compound & symmetry & system & functional & remark & result & measured \\
\hline
GaAl2BP4 & R3m & - & DFT-PBEsol & - & lowest Γ-point phonon frequency excluding acoustic modes (imaginary reported as negative) 73.78 cm-1 & - \\
TaV$_{2}$C$_{2}$ & Immm & - & DFT-PBEsol & - & formation energy per atom -0.62 eV per atom & - \\
InAl4NAs4 & R3m & - & DFT (r2SCAN) & - & D$_{calc}$ 4.194 g cm⁻³; average nearest-neighbor distance 2.312 Å; lattice parameter a 3.910 Å; unit cell dimension c 48.14 Å; ⟨d⟩ from the N site to its 4 NNs 2.197 Å & - \\
CsCdTlF₄ & I4mm, no. 107 & on the lattice of CsMgTlF4 & AK13 & - & computed band gap E$_{g}$ 5.29 eV & - \\
CuGa2AsSe2 & I-4m2 & - & SCAN+rVV10 & doubtful: it includes the strain energy of another functional's geometry & formation energy per atom -0.44 eV per atom & - \\
Rb$_{2}$K$_{2}$SeS & Pmn2$_{1}$ & +0.5% biaxial strain in the (010) plane & hybrid DFT (HSE06) & - & computed smallest valence-to-conduction band gap at the same k-point 3.051 eV & - \\
ScSbO4 & P2/c & - & DFT (LDA) & - & electron effective mass m* 0.50 m_0 & - \\
trigonal Se & P3121 & -2% biaxial strain in the (0001) plane & r2SCAN+D3(BJ) & - & atomic volume 26.2 Å^3/atom & unstrained Se (P3121): volume = 26.10 Å³/atom (diffraction) \\
Ce$_{2}$O$_{2}$Se & P-3m1 & - & MACE-MPA-0 (machine-learned potential) & - & atomic volume 19.3 Å^3/atom & - \\
LiHgBr$_{3}$ & C2/m & -0.5% biaxial strain in the (001) plane & HSE06+D3(BJ) & - & computed smallest valence-to-conduction band gap at the same k-point 3.030 eV; strain energy 0.129 meV per atom; average in-plane stress (tensile positive) -0.152 GPa & - \\
Pb$_{3}$HgTe$_{4}$ & Pm & - & DFT (r2SCAN) & - & electron effective mass m* 0.30 m_0 & - \\
BaSnF6 & R-3 & - & hybrid DFT (HSE06) & - & formation energy per atom -3.21 eV per atom & - \\